Calculated properties

- Al3Cu3Ru (R3m): DFT-r2SCAN volume 13.5 Å3/atom
- C16H11IO (P1): rVV10 (remark: doubtful: the cell isn't fully relaxed) volume 10.8 Å3/atom
- SnIrRuMg (F-43m): DFT (LDA) volume 15.0 Å3/atom
- Ba3GeAlSn2 (Imm2): DFT-HSE06 volume 35.0 Å3/atom
- RhAuGeS4 (Imma), (100) plane strained biaxially by -0.75%: DFT-PBEsol volume 18.2 Å3/atom
- IrBaO2 (Cmcm), (010) plane strained biaxially by -1%: PET-OMAD-S (machine-learned potential) volume 16.7 Å3/atom
- WTa2Hf3N6 (P3m1): DFT-PBEsol volume 10.8 Å3/atom
- CuPd2V (Fmmm): DFT-r2SCAN volume 13.8 Å3/atom
- Al3Se2S (C2/m), C2/m-ordered: PET-MAD-S 1.6 (machine-learned potential) volume 18.7 Å3/atom
- CrSi2-type TaGe2: PET-OMAD-S (machine-learned potential) volume 15.8 Å3/atom; vs measured: volume = 15.79 Å³/atom (diffraction)
- Sr2Au3AlGe4 (P-4m2): DFT-PBEsol volume 20.8 Å3/atom
- GaPdRhNi (F-43m): DFT-PBEsol volume 13.0 Å3/atom
- ordered Ge1.5Si1.5C (Pm), (001) plane strained biaxially by +0.5%: DFT-PBEsol volume 16.2 Å3/atom
- Rh2O3(II)-type Fe2O3: rigid-ion Morse (force field) volume 9.2 Å3/atom; vs measured: Fe2O3 (R-3c): volume = 10.09 Å³/atom (diffraction)
- PdPt2LaCa2Ge3 (Amm2): DFT-HSE06 volume 20.2 Å3/atom
- Na2ScTiS4 (P2/m): optPBE-vdW volume 19.5 Å3/atom
- CoZrGe (Pnma), -2% uniaxial deformation along [010]: DFT-r2SCAN volume 15.2 Å3/atom
- PtNiTa6 (Pm-3): DFT-HSE06 volume 16.7 Å3/atom
- CdS (R3m), at 6 GPa: DFT-PBEsol volume 22.8 Å3/atom; vs measured: CdS (F-43m) at ambient pressure: volume = 24.81 Å³/atom (diffraction)
- ZrCrAl6 (P4/mmm): PET-OMat-S (machine-learned potential) volume 16.0 Å3/atom
- GaBa2O3Br (P4/nmm): MS1 volume 19.6 Å3/atom
- PtRuW2 (Pmmm): DFT-r2SCAN volume 15.1 Å3/atom
- CS2 (Pbcn): HSE06+D3 volume 30.3 Å3/atom
- Tl-2212 (Tl2Cu2CaBa2O8), +1.6% uniaxial deformation along [100]: DFT-PBEsol volume 14.6 Å3/atom; vs measured: unstrained Tl2Cu2CaBa2O8 (I4/mmm): volume = 14.52 Å³/atom (diffraction)